{"compound": "vacancy-ordered double perovskite Rb2SnCl6", "method": "PBEsol", "remark": "without LO-TO splitting", "highest-frequency Γ mode without LO–TO splitting [1/cm]": 299, "expt.": "highest zone-centre phonon 318.2 cm⁻¹ (single crystal, 295 K, Raman)"}
{"compound": "LiAg3TiSe4", "space_group": "P-43m", "method": "TM", "mean atomic volume [Å^3/atom]": 24.4}